DFT results

Task: estimate the HSE06 result for K2Zn3N2Te in P6/mmm.
Answer: calculated band gap 1.8 eV

Task: estimate the LDA+SOC result for Ge2SbAsTe5 in P3m1 (remark: doubtful: the gap is so narrow that the bands may be crossed or inverted).
Answer: calculated band gap 0.0 eV

Q: What does PBEsol give for ordered Sn0.5Ge1.5SiN4 in Pm (+0.8% biaxial strain parallel to (001))?
A: The calculated band gap is 2.1 eV.

Task: estimate the HSE06@PBE result for ordered In0.25Ga0.75S in P3m1 (+2% biaxial strain parallel to (0001)).
Answer: calculated band gap 1.7 eV

Q: What does PBE give for Sn8C7Ge in P3m1 (-0.8% biaxial strain in the (0001) plane)?
A: The calculated band gap is 0.0 eV.

Q: What does rSCAN give for W2As3 in C2/m?
A: The calculated band gap is 0.0 eV.
As measured, it has a band gap of 0 eV (metallic, no gap).

Q: What does LDA give for Ge2Si in Pmn21?
A: The calculated band gap is 0.4 eV.

Q: What does PBE+D3(BJ) give for B4N3P in Imm2?
A: The calculated band gap is 0.4 eV.